Compound & Space group & Case & Theory & Remark & Result & observed \\
\hline
LiNa5F6 & P-3m1 & - & DFT-r2SCAN & doubtful: it includes the strain energy of another functional's geometry & heat of formation -2.99 eV atom⁻¹ & - \\
ordered InTe0.5Se0.5 & Cm & -2.4% uniaxial strain along [100] & PBE+D3(BJ) & - & mh* (harmonic average over directions) 0.123 m₀; total energy per atom referenced to zero strain 2.789 meV per atom; stress along the uniaxial loading direction (positive for tension) -1.137 GPa & - \\
BaAlSiH & P3m1 & -1% biaxial strain in the (0001) plane & DFT-PBE & - & mh* (harmonic average over directions) 0.591 m₀; total energy per atom referenced to zero strain 1.949 meV per atom; mean in-plane normal stress in the tension-positive convention -1.441 GPa & - \\
InB4Sb5 & Cm & - & DFT (LDA) & - & density of states N(E) averaged over approximately EF ± 0.2 eV 0.099 states/eV per atom & - \\
SnIn2Ag2 & Cm & +1% biaxial strain in the (100) plane & DFT-PBE & - & total energy per atom referenced to zero strain 0.599 meV per atom; mean in-plane normal stress in the tension-positive convention 0.320 GPa & - \\
cubic perovskite MoSrO3 & - & - & DFT-PBE & - & lattice constant a 3.996 Å; crystal density 6.024 g/cc; mean distance to the closest neighbouring atom 2.164 Å & a = 3.976 Å (cubic perovskite), density 6.127 g/cm³ (cubic perovskite, theoretical density) \\
rhombohedral SnCdO3 & - & - & DFT-PBEsol & - & heat of formation -1.51 eV atom⁻¹ & - \\
MgZnTe2 & P3m1 & +1.6% biaxial strain in the (0001) plane & DFT-PBE & - & calculated electronic band gap 1.23 eV & - \\
ordered Cd0.5Zn0.5O & P-4m2 & +1.5% uniaxial strain along [100], other dimensions held & PET-MAD-S 1.6 (machine-learned potential) & without LO-TO splitting & highest optical phonon frequency at Γ 492 cm^-1 & - \\
AlGa2In3P6 & C2 & on the lattice of In3Ga2AlAs6 & DFT-PBEsol & - & mean distance to the closest neighbouring atom 2.510 Å; average distance from the P site to its 4 nearest neighbors 2.545 Å & - \\
W2Mo3N5 & P-6m2 & - & DFT-PBEsol & - & V/N 10.0 Å^3/atom & - \\
AlRuAuPt & Pmmm & at 9 GPa & CHGNet 0.3.0 (machine-learned potential) & - & V/N 14.7 Å^3/atom & - \\
antifluorite PbMg2 & - & +1.5% biaxial strain in the (001) plane, other dimensions held & PET-OMat-S (machine-learned potential) & - & total energy per atom referenced to zero strain 3.215 meV per atom; mean in-plane normal stress in the tension-positive convention 1.261 GPa & - \\
In3Ni6LiSb3 & P-6m2 & - & DFT-PBEsol & - & heat of formation -0.21 eV atom⁻¹ & - \\
ordered Sc0.5In0.5N & Pmn21 & +0.8% uniaxial strain along [001] & DFT-r2SCAN & - & static dielectric constant 11.8 & - \\
Y2AuNiO6 & P21/c & - & PBE+U & - & maximum atom-resolved spin moment 1.680 μB & - \\
MgZn2O3 & C2/m & +0.8% uniaxial strain along [100] & DFT-PBEsol & - & calculated direct band gap 1.664 eV & MgZn2O3 (alloy, P63mc): band gap 3.99 eV (film, optical transmission) \\
Al3Ga2AsSb4 & Imm2 & - & DFT-PBE & - & calculated direct band gap 0.458 eV & - \\
hexagonal NiSe & - & at 7.5 GPa & WC & - & density of states N(E) averaged over approximately EF ± 0.2 eV 0.607 states/eV per atom; mean magnitude of the group velocity on the Fermi surface 4.283 10⁵ m/s & - \\
Ca3SnSe4 & Pmmm & - & DFT-r2SCAN & - & mh* (harmonic average over directions) 0.262 m₀ & - \\
TaC & R3m & - & PET-OMat-S (machine-learned potential) & - & V/N 14.3 Å^3/atom & TaC (Fm-3m): volume 11.04 Å³/atom (diffraction) \\
ordered Sc0.75In0.25N & Cmmm & -2.4% biaxial strain in the (001) plane & DFT (LDA) & - & V/N 10.9 Å^3/atom & - \\
Zn4CdCoO6 & R3 & - & WC & - & heat of formation -1.37 eV atom⁻¹ & - \\
ScGaMgO4 & Imma & - & MACE-MPA-0+D3(BJ) (machine-learned potential) & - & bulk modulus K 164 GPa & - \\
α-V2O5 & Pmmn & - & DFT-PBEsol & - & lattice constant a 3.543 Å; length of lattice vector b 11.59 Å; cell length c 4.259 Å; crystal density 3.454 g/cc; mean distance to the closest neighbouring atom 1.696 Å & a = 11.512, b = 4.371, c = 3.564 Å (alpha, orthorhombic layered, Pmnm setting, X-ray diffraction, on the paper's own axes), density 3370 kg/m³ (298 K) \\
GaLaO3 & Imma & +0.75% uniaxial strain along [001] & DFT-PBE & - & lattice constant a 5.536 Å; length of lattice vector b 7.837 Å; cell length c 5.640 Å; crystal density 6.966 g/cc; mean distance to the closest neighbouring atom 2.087 Å; minimum first-shell distance around La 2.394 Å & unstrained GaLaO3 (perovskite, Pnma): density 7.208 g/cm³ (from unit-cell volume) \\
NbAs & I41md & -1.5% uniaxial strain along [100] & DFT-PBEsol & - & lowest optical-branch frequency at the BZ center (negative for an imaginary mode) 149.3 cm^-1 & - \\
TiCaO3 & P4mm & - & GW (G0W0@LDA) & - & calculated direct band gap 4.759 eV & TiCaO3 (orthorhombic perovskite, Pnma): smallest direct gap 3.5 eV (Gamma-Gamma, approximate) \\
ordered HgS0.5Se0.5 & R3m & on the lattice of Cd2SSe & DFT-PBEsol & - & mean distance to the closest neighbouring atom 2.552 Å; average distance from the Hg site to its 4 nearest neighbors 2.583 Å & - \\
AlGaCu2O4 & P-3m1 & +0.5% uniaxial strain along [11-20] & DFT (LDA) & - & V/N 10.2 Å^3/atom & - \\
RuZrPb2O6 & R3m & - & SevenNet-0 (machine-learned potential) & - & V/N 13.9 Å^3/atom & - \\
FeCu3Sb2 & P4mm & - & DFT-r2SCAN & doubtful: it includes the strain energy of another functional's geometry & heat of formation 0.12 eV atom⁻¹ & - \\